* Y2Mn3NiSi4 (yttrium manganese nickel silicide) in No. 115: HISS theoretical energy gap 0.00 eV
* WMo3S6Se2 in Imm2, at 2 GPa: HSE theoretical energy gap 1.15 eV
* ZrRu5Si4 (zirconium ruthenium silicide) in No. 123, [001]–[100] shear strain: +3.38%: DFT-LDA theoretical energy gap 0.00 eV
* AlB5N5Sb in No. 187: HSE theoretical energy gap 0.00 eV
* In4GaScN6 (indium gallium scandium nitride) in No. 25: HSE theoretical energy gap 1.49 eV
* Cd3Mg5Se4Te4 in No. 160: HSE theoretical energy gap 1.58 eV
* CGe4Pb4Sn in No. 119: HSE theoretical energy gap 0.00 eV
* Be2Hg2SeTe3 in No. 156, +0.8% (10-10) biaxial strain: HSEsol theoretical energy gap 0.26 eV
* AsRh4Sb3Ti4 in No. 215: GGA-PBEsol theoretical energy gap 0.75 eV
* chalcopyrite MgP2Si in No. 122: GW (G₀W₀@r2SCAN) theoretical energy gap 2.20 eV [experiment: band gap 2.34 eV (chalcopyrite, UV-vis-NIR transmittance)]
* W2C (tungsten carbide) in No. 62: GGA-PBEsol theoretical energy gap 0.00 eV [experiment: W2C (hexagonal): band gap 0 eV (a metal, no gap)]
* Ca2Hf7O16 (calcium hafnium oxide) in No. 148: SOGGA theoretical energy gap 4.31 eV
* Chevrel-phase Mo3Te4, ε_[0001] = +1%, uniaxial: HSE theoretical energy gap 0.00 eV [experiment: unstrained Mo3Te4 (hR15, R-3): band gap 0 eV (a metal, no gap)]
* MoPt3 in Pm-3m: HSE theoretical energy gap 0.00 eV
* InAl3P3As in P3m1: HSE theoretical energy gap 2.17 eV
* Al3Ga4N4P3 in No. 44: HSE theoretical energy gap 0.73 eV
* Ac2H2SeTe in No. 164, fixed Ac2SeTeF2 cell: M06-SX theoretical energy gap 3.02 eV
* Sr2HfNiO6 (strontium hafnium nickel oxide) in No. 123: PBEsol+DMFT theoretical energy gap 0.00 eV
* C6H4F4Br2N2 in No. 2, fixed C6H4F4I2N2 cell: DD-r2SCANH theoretical energy gap 7.46 eV
* Ga2GeN4Zn in No. 121: DFT-LDA theoretical energy gap 1.74 eV [experiment: Ga2GeN4Zn (alloy, P63mc): band gap 3.02 eV]
* AgAuIn4 intermetallic in No. 51: HSE theoretical energy gap 0.00 eV
* CdGeMg2S4 in No. 8, +2% (001) biaxial strain: r2SCAN+rVV10 theoretical energy gap 0.35 eV
* InSb in Pmna: optB88-vdW theoretical energy gap 0.00 eV [experiment: InSb (cubic, F-43m): band gap 0.18 eV (300 K)]
* C3H5NS2 in P-1, at 1.5 GPa: HSE06+D3 theoretical energy gap 3.78 eV